Calculated properties

[r²SCAN0] calcium dioxide (Cmcm): calculated Eg = 5.60 eV
[HSE06] Cl₂I₂PbSn (P-1): calculated Eg = 3.01 eV
[evGW@r²SCAN] Rb2PdC2 (P-3m1), on the lattice of K2PdC2: calculated Eg = 2.99 eV [experiment: Rb2PdC2 (P-3m1): optical gap = 2.77 eV (at the absorption edge's inflection point, at an unstated temperature, by diffuse reflectance, on a powder)]
[PBEsol] Ag₂F₆RbRh (R-3), +0.8% (11-20) biaxial strain: calculated Eg = 1.38 eV
[optB86b-vdW] GaRh₆Sn₄Zn (P6/mmm): calculated Eg = 0.00 eV
[PBEsol] ordered Cd₀.₅Hg₀.₅S (P-4m2), 1:1 superlattice: calculated Eg = 0.19 eV
[HSE06] IrLiNb (P-62m): calculated Eg = 0.00 eV
[HSE06] ordered Ge₀.₁₂₅Si₀.₈₇₅ (P-4m2), +4.5% (001) biaxial strain: calculated Eg = 0.34 eV
[PBE0] ordered KAlSe₁.₅S₀.₅ (P1): calculated Eg = 4.40 eV
[r2SCAN] ordered K₁.₅Na₀.₅WO₄ (P-3m1): calculated Eg = 5.55 eV
[HISS] VPd2Pt (P4/mmm), -0.8% biaxial strain in the (100) plane: calculated Eg = 0.00 eV
[r²SCANh] AlVO4 (F-43m): calculated Eg = 4.67 eV
[DD-RSH-CAM] BaCd₂O₄Rb₂ (C2/m): calculated Eg = 4.15 eV
[LDA] ordered Cd₀.₅Hg₀.₂₅Mg₀.₂₅Te (Pmm2): calculated Eg = 0.64 eV
[RS-DDH+SOC] F₂Lu₂OSe (R-3m): calculated Eg = 4.13 eV
[PBEsol] As₄Ga₅N (Imm2): calculated Eg = 0.00 eV